## Ti3Rh4Au (space group R-3m)
PET-OMAD-S (machine-learned potential) results
mean atomic volume: 15 Å³/atom

## TiCoGe (space group Cmc2_1)
HSE06 results
mean atomic volume: 14 Å³/atom

## LaZn3Si (space group I4mm)
MACE-MPA-0 (machine-learned potential) results
mean atomic volume: 19 Å³/atom

## WInO4 (space group I4_1/a)
CHGNet 0.3.0 (machine-learned potential) results
mean atomic volume: 13 Å³/atom

## MgAgCuIn (space group F-43m)
r2SCAN results
mean atomic volume: 17 Å³/atom

## Hf5Se8 (space group C2/m)
MACE-MPA-0 (machine-learned potential) results
mean atomic volume: 24 Å³/atom

## Co3Ni (space group P-6m2)
PET-OMat-S (machine-learned potential) results
mean atomic volume: 11 Å³/atom

## rock-salt InSe (space group Fm-3m)
r2SCAN+SOC results
mean atomic volume: 25 Å³/atom

## Sn3Si3N8 (space group Pm)
PBEsol+D3(BJ) results
mean atomic volume: 13 Å³/atom

## Bi4O7 (space group P-1)
PBEsol results
mean atomic volume: 15 Å³/atom
observed: volume = 15.47 Å³/atom (diffraction)

## CuAgCr2Sn2Se8 (space group Imm2)
GAM results
mean atomic volume: 25 Å³/atom

## Co3Cu2Al8 (space group Cmmm)
r2SCAN results
mean atomic volume: 14 Å³/atom

## La3Co3Sb (space group P6_3/m)
PBEsol results
mean atomic volume: 23 Å³/atom

## wurtzite InAs (space group P63mc)
GFN1-xTB (tight binding) results
mean atomic volume: 28 Å³/atom
observed: InAs (F-43m): volume = 27.79 Å³/atom (diffraction)

## Ca2Cu4GeAs3 (space group P-4m2)
MACE-MPA-0 (machine-learned potential) results
mean atomic volume: 18 Å³/atom

## Ca2Pt2Ge (space group Fdd2)
r2SCAN results
mean atomic volume: 21 Å³/atom